DFT results

- ZrNiSi [P6₃mc, no. 186], lattice parameters set to TiNiSi values: hybrid DFT (HSE06) calculated VBM–CBM gap 0.00 eV
- Hf2IrSi2 [Immm]: hybrid DFT (HSE06) calculated VBM–CBM gap 0.00 eV
- NaGaO2 [R3m]: hybrid DFT (HSE06) calculated VBM–CBM gap 4.86 eV
- BaCaAu2 [P4/mmm]: HSE12s+SOC calculated VBM–CBM gap 0.00 eV
- Ni₃In₂Ag [P6/mmm, no. 191]: HISS calculated VBM–CBM gap 0.00 eV
- rhodium monoarsenide (RhAs) [P6₃/mmc, no. 194], lattice parameters set to RhSb values: r2SCAN+SOC calculated VBM–CBM gap 0.00 eV [experimental value: unstrained RhAs (B31, Pnma): band gap = 0 eV (a metal, no gap)]
- LiMgBO3 [P-1]: r2SCAN+D3(BJ)-ATM calculated VBM–CBM gap 5.52 eV
- ZrPtSi [Pnma]: DFT (PBEsol) calculated VBM–CBM gap 0.00 eV
- ordered Cd₀.₈Hg₀.₂Te [R3m, no. 160], shear strain of +3% between the [11-20] and [0001] directions: hybrid DFT (HSE06) calculated VBM–CBM gap 0.95 eV [experimental value: unstrained Cd0.8Hg0.2Te (alloy, F-43m): band gap = 1.05 eV (300 K, optical transmission)]
- PtNiSi4 [R-3m]: hybrid DFT (HSE06) calculated VBM–CBM gap 0.00 eV
- AgCu [Pm-3m], on the lattice of PdCu: LAK calculated VBM–CBM gap 0.00 eV
- KGeSb [P3m1]: WC+SOC (remark: doubtful: the gap is so narrow that the bands may be crossed or inverted) calculated VBM–CBM gap 0.03 eV
- Ba₂BiSbO₆ [C2/m, no. 12], uniaxial strain ε = +3% along [100]: hybrid DFT (HSE06) calculated VBM–CBM gap 2.67 eV
- bismuth oxyselenide (Bi₂O₂Se) [I4/mmm, no. 139], uniaxial strain ε = +1% along [001]: DD-RSH-CAM calculated VBM–CBM gap 1.14 eV
- ordered Ge₀.₇₅Sn₀.₂₅ [P-3m1, no. 164]: DFT (r2SCAN) calculated VBM–CBM gap 0.00 eV
- K₃ScCl₆ [R-3, no. 148], uniaxial strain ε = +2.4% along [0001]: hybrid DFT (HSE06) calculated VBM–CBM gap 5.84 eV
- chalcopyrite CuGaS2 [I-42d]: MS-B86bl calculated VBM–CBM gap 0.98 eV [experimental value: band gap = 2.38 eV (chalcopyrite, 298 K)]
- ordered ZnSe₀.₁₂₅Te₀.₈₇₅ [P-42m, no. 111]: GW (G₀W₀@r2SCAN) calculated VBM–CBM gap 2.40 eV
- Sc₃Se₂SF₃ [R32, no. 155]: DSH+SOC calculated VBM–CBM gap 2.16 eV
- RuSn₂ [I4/mcm, no. 140], under biaxial strain of +2% in the (110) plane, other dimensions fixed: HISS calculated VBM–CBM gap 0.00 eV
- ZrSn₂S₂Se₄ [P3m1, no. 156], +2.4% strain along the [0001] axis, no transverse cell relaxation: HSEsol calculated VBM–CBM gap 1.15 eV
- YAlB [Cmcm, no. 63]: hybrid DFT (HSE06) calculated VBM–CBM gap 0.00 eV
- IrB [I41md]: DFT (PBEsol) calculated VBM–CBM gap 0.00 eV
- NaLiAl2O4 [R-3m], 1 + 1 superlattice: evGW@r2SCAN calculated VBM–CBM gap 9.37 eV
- LaCu₂BiO₂Se₂ [P4mm, no. 99], biaxial ε∥ = +1%, (100) plane: rMS-RPBEl (remark: doubtful: the gap is so narrow that the bands may be crossed or inverted) calculated VBM–CBM gap 0.13 eV
- Fe₈Co₂SnGe [I4/mmm, no. 139]: HSEsol calculated VBM–CBM gap 0.00 eV
- YHg₂ [P6/mmm, no. 191]: r2SCAN-L calculated VBM–CBM gap 0.00 eV
- Sc₄Se₃STe₂ [C2, no. 5], biaxial ε∥ = -1%, (010) plane: HSE03+SOC calculated VBM–CBM gap 1.10 eV
- Sr₂Au₃Ge [R-3m, no. 166]: r2SCAN-L calculated VBM–CBM gap 0.00 eV
- ordered SrS₀.₅Se₀.₅ [P4/mmm, no. 123], biaxial ε∥ = -0.75%, (110) plane: hybrid DFT (HSE06) calculated VBM–CBM gap 3.23 eV
- ordered Mg₀.₂₅Zn₀.₇₅S [P-4m2, no. 115]: QSGW calculated VBM–CBM gap 4.52 eV [experimental value: Mg0.25Zn0.75S (alloy, P63mc): band gap = 3.95 eV (film, 300 K, optical transmission)]
- RbLi₂BiBr₃Cl₃ [P1, no. 1]: hybrid DFT (HSE06) calculated VBM–CBM gap 4.50 eV